Simulation summary

formula & space group & system & method & remark & result & experiment \\
\hline
ZnGaSnSb3 & Imm2 & - & r2SCAN & - & unit-cell parameter a 4.431 Å; b 4.453 Å; c 18.70 Å; ρ_calc 5.573 g/cc; average nearest-neighbor distance ⟨d_NN⟩ 2.680 Å & - \\
MnNiSi & P63/mmc & - & PBEsol & - & unit-cell parameter a 3.907 Å; c 5.045 Å; ρ_calc 7.058 g/cc; average nearest-neighbor distance ⟨d_NN⟩ 2.345 Å; min. Ni–1NN distance 2.256 Å; distance from nickel to the furthest atom in its first coordination sphere 2.584 Å & a = 4.04, c = 5.38 Å (hexagonal Ni2In type, 1273 K) \\
NiAs-type niobium monosulfide & - & -3% strain applied along the [1-100] axis & r2SCAN & - & unit-cell parameter a 3.233 Å; c 6.683 Å; ρ_calc 6.720 g/cc; average nearest-neighbor distance ⟨d_NN⟩ 2.515 Å; min. S–1NN distance 2.515 Å; distance from sulfur to the furthest atom in its first coordination sphere 2.523 Å & unstrained NbS (NiAs type, P63/mmc): a = 3.32, c = 6.46 Å \\
triclinic C4H5N3O5 & P-1, #2 & - & r²SCAN+D3(BJ) & - & unit-cell parameter a 6.184 Å; b 6.839 Å; c 8.134 Å; ρ_calc 1.828 g/cc; average nearest-neighbor distance ⟨d_NN⟩ 1.137 Å; min. N–1NN distance 1.030 Å & a = 6.302, b = 6.923, c = 8.233 Å (single crystal, 170 K, single-crystal X-ray diffraction, on the paper's own axes) \\
trigonal SrMnSO6 & P312, #149 & - & PBEsol & - & unit-cell parameter a 4.763 Å; c 5.323 Å; ρ_calc 4.297 g/cc; average nearest-neighbor distance ⟨d_NN⟩ 1.787 Å & - \\
Si4CSn2Ge & P1 & Cm order with 67% unlike pairs & r2SCAN & - & unit-cell parameter a 3.870 Å; b 6.636 Å; c 6.859 Å; ρ_calc 4.329 g/cc; average nearest-neighbor distance ⟨d_NN⟩ 2.236 Å & - \\
TlNbOBr4 & C2 & - & r²SCAN+rVV10 & - & unit-cell parameter a 13.07 Å; b 3.970 Å; c 7.665 Å; ρ_calc 5.546 g/cc; average nearest-neighbor distance ⟨d_NN⟩ 2.440 Å; angle between the a and c axes of the conventional cell 107.6 ° & a = 13.049, b = 4.027, c = 7.706 Å (crystal structure determination, on the paper's own axes) \\
orthorhombic Ca3SiO & Imma, #74 & - & r2SCAN & - & unit-cell parameter a 6.651 Å; b 9.409 Å; c 6.676 Å; ρ_calc 2.613 g/cc; average nearest-neighbor distance ⟨d_NN⟩ 2.509 Å & a = 6.668, b = 9.43, c = 6.668 Å (single crystal, 295 K, single-crystal XRD, on the paper's own axes) \\
Sc4C2SbAs & P-6m2 & - & r2SCAN & - & unit-cell parameter a 3.428 Å; c 13.59 Å; ρ_calc 4.810 g/cc; average nearest-neighbor distance ⟨d_NN⟩ 2.472 Å; min. As–1NN distance 2.789 Å; distance from arsenic to the furthest atom in its first coordination sphere 2.789 Å & - \\
Sc4Bi3Se & Cmmm & at 1.5 GPa & r2SCAN & - & unit-cell parameter a 8.286 Å; b 11.69 Å; c 4.127 Å; ρ_calc 7.360 g/cc; average nearest-neighbor distance ⟨d_NN⟩ 2.887 Å; min. Sc–1NN distance 2.847 Å & - \\
orthorhombic YCu3Al2 & Cmmm, #65 & - & r2SCAN & - & unit-cell parameter a 5.232 Å; b 8.747 Å; c 4.107 Å; ρ_calc 5.893 g/cc; average nearest-neighbor distance ⟨d_NN⟩ 2.591 Å & - \\
monoclinic Co2Ni & C2/m, #12 & - & r2SCAN & - & unit-cell parameter a 7.836 Å; b 3.522 Å; c 4.920 Å; ρ_calc 9.175 g/cc; average nearest-neighbor distance ⟨d_NN⟩ 2.452 Å; angle between the a and c axes of the conventional cell 109.7 ° & - \\
orthorhombic LuPdAl & Pnma, #62 & +3% strain applied along the [001] axis & r2SCAN & - & unit-cell parameter a 6.685 Å; b 4.315 Å; c 7.901 Å; ρ_calc 8.987 g/cc; average nearest-neighbor distance ⟨d_NN⟩ 2.665 Å; min. Pd–1NN distance 2.573 Å & - \\
monoclinic AgBi2S3Cl & P21/m, #11 & -1% (001) biaxial strain & PBEsol & - & unit-cell parameter a 7.566 Å; b 3.928 Å; c 10.81 Å; ρ_calc 6.978 g/cc; average nearest-neighbor distance ⟨d_NN⟩ 2.702 Å; min. Bi–1NN distance 2.609 Å & AgBi2S3Cl (P21/m): a = 7.765, b = 3.999, c = 10.829 Å (X-ray diffraction, on the paper's own axes) \\
Nd2MnReSn2 & P-4m2 & at 3 GPa & PBEsol & doubtful & unit-cell parameter a 4.368 Å; c 7.056 Å; ρ_calc 9.463 g/cc; average nearest-neighbor distance ⟨d_NN⟩ 2.826 Å; min. Mn–1NN distance 2.698 Å; distance from manganese to the furthest atom in its first coordination sphere 2.698 Å & - \\
C7H7Cl2CuN7 & P-1 & at 1.5 GPa & r²SCAN+D3(BJ) & - & unit-cell parameter a 6.812 Å; b 7.777 Å; c 10.30 Å; ρ_calc 2.077 g/cc; average nearest-neighbor distance ⟨d_NN⟩ 1.274 Å; min. Cl–1NN distance 2.209 Å & - \\
monoclinic Cs6RbKAu4P4 & Cm, #8 & - & PBEsol & - & unit-cell parameter a 12.81 Å; b 12.86 Å; c 7.577 Å; ρ_calc 5.888 g/cc; average nearest-neighbor distance ⟨d_NN⟩ 2.965 Å; angle between the a and c axes of the conventional cell 124.0 ° & - \\
orthorhombic Ta3W3Mo2 & Immm, #71 & -1.2% strain applied along the [001] axis & r2SCAN & - & unit-cell parameter a 3.214 Å; b 4.577 Å; c 17.88 Å; ρ_calc 16.24 g/cc; average nearest-neighbor distance ⟨d_NN⟩ 2.720 Å; min. Ta–1NN distance 2.758 Å & - \\
RuPd5 & C2/m & - & r2SCAN & - & unit-cell parameter a 4.760 Å; b 8.250 Å; c 4.753 Å; ρ_calc 11.94 g/cc; average nearest-neighbor distance ⟨d_NN⟩ 2.721 Å; angle between the a and c axes of the conventional cell 109.4 ° & - \\
Ag2MoBr6 & R-3 & - & r²SCAN+rVV10 & - & unit-cell parameter a 6.867 Å; c 17.83 Å; ρ_calc 5.414 g/cc; average nearest-neighbor distance ⟨d_NN⟩ 2.623 Å & - \\
C4H10N4S2 & P-1 & at 4 GPa & HSE06+D3 & - & unit-cell parameter a 5.452 Å; b 6.861 Å; c 9.716 Å; ρ_calc 1.772 g/cc; average nearest-neighbor distance ⟨d_NN⟩ 1.134 Å; mean first-shell distance ⟨R⟩ for the S site 1.682 Å & - \\
tetragonal Cu12Zn3Sn & P4/mmm, #123 & P = 4 GPa & r2SCAN & - & unit-cell parameter a 3.689 Å; c 14.30 Å; ρ_calc 9.194 g/cc; average nearest-neighbor distance ⟨d_NN⟩ 2.540 Å; min. Zn–1NN distance 2.527 Å; distance from zinc to the furthest atom in its first coordination sphere 2.609 Å & - \\
triclinic ZnTl3AsSe4 & P1, #1 & +0.5% (001) biaxial strain & HSE06 & - & unit-cell parameter a 6.001 Å; b 7.289 Å; c 7.304 Å; ρ_calc 6.666 g/cc; average nearest-neighbor distance ⟨d_NN⟩ 2.564 Å; min. Tl–1NN distance 2.653 Å & - \\
tetragonal CsRbPb2Br6 & P4/mmm, #123 & - & HSE06 & - & unit-cell parameter a 8.417 Å; c 5.950 Å; ρ_calc 4.382 g/cc; average nearest-neighbor distance ⟨d_NN⟩ 3.220 Å; min. Cs–1NN distance 4.208 Å; distance from cesium to the furthest atom in its first coordination sphere 4.223 Å & - \\